Simulation summary

Task: estimate the DFT-r2SCAN result for VPO₅ (space group P4/nmm) (started as P4/nmm).
Answer: atomic volume 11.6 Å³ per atom
Experiment gives VPO5 (Pnma) a volume of 11.87 Å³/atom (diffraction).

Q: What does DFT-PBEsol give for IrIn₂BiO₈ (space group Cmmm) (-1.6% biaxial strain in the (001) plane)?
A: The atomic volume is 12.5 Å³ per atom.

Task: estimate the DFT-r2SCAN result for K₃GaP₂ (space group C2/c).
Answer: atomic volume 36.8 Å³ per atom

Task: estimate the vdW-DF2 result for Yb₄Bi₂O (space group I4/mmm).
Answer: atomic volume 27.5 Å³ per atom

Q: What does r2SCAN+rVV10 give for Zr₄PbC₂Se (space group P6̄m2)?
A: The atomic volume is 17.5 Å³ per atom.

Task: estimate the DFT-r2SCAN result for Ba3Ga2Ge2 (space group Immm).
Answer: atomic volume 31.2 Å³ per atom

Task: estimate the MACE-MPA-0 (machine-learned potential) result for Ba₄YSbSe₈ (space group Cmmm).
Answer: atomic volume 35.0 Å³ per atom

Q: What does DFT-r2SCAN give for Ba₂NbIrO₆ (space group Fm3̄m)?
A: The atomic volume is 13.4 Å³ per atom.

Task: estimate the DFT-PBEsol result for Ce₂CuO₄ (space group I4/mmm).
Answer: atomic volume 12.9 Å³ per atom

Task: estimate the vdW-DF2 result for SiCl₃ (space group R3̄).
Answer: atomic volume 28.6 Å³ per atom

Q: What does DFT-PBEsol give for Hf2Ti6SiGe3 (space group C2)?
A: The atomic volume is 16.4 Å³ per atom.

Q: What does DFT-PBEsol give for Co₃AsO₈ (space group R3̄m) (at 10 GPa)?
A: The atomic volume is 9.6 Å³ per atom.